When BiOF (P4/nmm) is measured, the optical gap is 3.67 eV (from a Tauc plot for an indirect gap, at an unstated temperature, by diffuse reflectance, on a powder). Within r²SCAN0, bismuthyl fluoride [R-3m] is found to have a calculated band-gap energy of 5.41 eV.
ordered Ge0.5Si0.5SSe [C2] was studied in DFT (PBEsol) (remark: without LO-TO splitting), where its highest optical phonon frequency at Γ equals 513 cm^-1.
Within BEEF-vdW, Zr3Se5Te [P3m1] is found to have a mean density of states in a window of roughly ±0.2 eV centred on E_F of 0.196 states/eV per atom.
Within DFT (r2SCAN), Cs2PbBr4 [C2/m] ((010) in-plane biaxial strain of -2%) is found to have an elastic strain energy of 2.841 meV per atom and a mean in-plane stress σ_∥ (positive = tensile) of -0.569 GPa.
Within DFT (PBEsol), ordered SrBr1.75Cl0.25 [Pm] is found to have an electron band mass of 0.33 m_e.
Within DFT (r2SCAN), half-Heusler TiIrAs [F-43m] is found to have a cell parameter a of 5.905 Å, a volumetric mass density of 10.16 g/cm^3, a mean NN distance of 2.557 Å, a minimum distance from As to its nearest neighbors of 2.557 Å and a longest As bond length in the first coordination shell of 2.557 Å.
ordered Sn0.125Ge0.75Si0.125 [P3m1] (under 1.5 GPa) was studied in DFT-LDA, where its calculated band-gap energy equals 0.00 eV.
Experimentally, unstrained AgCl (Fm-3m) has an exciton binding energy of 30 meV, or 0.03 eV. Within HSE06+BSE, rocksalt silver monochloride [Fm-3m] (+1.6% uniaxial deformation along [111]) is found to have an electron–hole binding energy of the lowest direct excitonic state of 0.497 eV.
Ti2VCu [P42/mmc] was studied in DFT (PBEsol), where its mean density of states in a window of roughly ±0.2 eV centred on E_F equals 0.870 states/eV per atom, its polycrystalline shear modulus in the Voigt-Reuss-Hill approximation equals 79.11 GPa, its VRH Young's modulus equals 202.5 GPa, its elastic tensor component C11 equals 280.9 GPa, its elastic tensor component C12 equals 80.94 GPa and its elastic tensor component C13 equals 88.66 GPa.
Pb3Zn2Te5 [I-4m2] (on the lattice of Hg3Zn2Te5) was studied in DFT (r2SCAN) (remark: without LO-TO splitting), where its highest optical phonon frequency at Γ equals 221 cm^-1.
La2GaSe [R-3m] was studied in MACE-MPA-0 (machine-learned potential), where its mean atomic volume equals 29.9 Å³ per atom.
Experimentally, MgS (Fm-3m) has a volume of 17.61 Å³/atom (diffraction). Within DFT (r2SCAN), magnesium monosulfide [F-43m] is found to have a mean atomic volume of 22.6 Å³ per atom.